Computed values

crystal & space group & case & theory & remark & calculated bandgap energy [eV] & measured \\
\hline
rhombohedral barium titanium oxide & - & (0001) in-plane biaxial strain of +1% & HSE06 & - & 4.06 & unstrained BaTiO3 (P4mm): band gap = 3.1 eV (single crystal) \\
rock-salt ZrN & Fm-3m & -1.2% biaxial strain in the (001) plane & WC & - & 0.00 & unstrained ZrN (NaCl type, Fm-3m): band gap = 0 eV (a metal, no gap) \\
ZnSe (zinc(II) selenide) & - & (001) in-plane biaxial strain of -2% & GLLB-SC & - & 2.36 & unstrained ZnSe (F-43m): band gap = 2.58 eV (298 K, direct) \\
HfTiPb$_{2}$O$_{6}$ & Amm2 & - & SCAN & - & 2.65 & - \\
Al$_{3}$InO$_{6}$ & R3 & (11$\bar{2}$0) in-plane biaxial strain of +3% & HSE06@PBE & - & 5.09 & - \\
GaAlN2 & P3m1 & +1.5% biaxial strain in the (11-20) plane, other dimensions held & r2SCAN & - & 3.08 & - \\
AlGaSe$_{3}$ & R$\bar{3}$c & - & PBEsol & - & 0.00 & - \\
RuV$_{2}$CoO$_{6}$ & R3 & - & r2SCAN & doubtful & 0.00 & - \\
rock-salt InN & Fm-3m & at 12 GPa & PBE+rVV10L & - & 0.27 & InN (P63mc) at ambient pressure: band gap = 0.7 eV (300 K, direct) \\
ScNaTe$_{2}$ & I4/mcm & pressure: 1 GPa & PBE & - & 0.74 & ScNaTe2 (R-3m) at ambient pressure: band gap = 1.2 eV (powder, optical absorption) \\
HfSiC$_{2}$ & P6$_{3}$mc & pressure: 6 GPa & HSEsol & - & 1.72 & - \\
Sn$_{2}$ZnHgO$_{6}$ & R3 & (0001) in-plane biaxial strain of +1.2% & HSE06@PBE & - & 1.89 & - \\
BaZrSe$_{3}$ (barium zirconium selenide) & Pnma & - & HSE06 & - & 1.05 & - \\
wurtzite ZnO & P63mc & - & GW (G₀W₀@PBE) & - & 2.02 & band gap = 3.3 eV (adamantine, 300 K) \\
Ti$_{2}$ZrHfO$_{8}$ & P$\bar{4}$m2 & - & GW (G₀W₀@PBE) & - & 3.96 & - \\
SnLi$_{2}$Pb & Fm$\bar{3}$m & [110]–[001] shear strain: +4.5% & PBEsol & - & 0.00 & - \\